Q: What does r²SCAN give for hexagonal cadmium(II) selenide?
A: The lattice parameter a is 4.344 angstrom and the lattice parameter c is 7.085 angstrom.
Measurements on it find a = 4.3, c = 7.01 Å (wurtzite, 300 K).

Q: What does optB86b-vdW give for 2H-tantalum(IV) sulfide (remark: doubtful: it includes the strain energy of another functional's geometry)?
A: The E_form is -1.22 eV per atom.
When it is measured, the formation enthalpy is -354 kJ/mol (powder, Kubaschewski's thermochemical tables).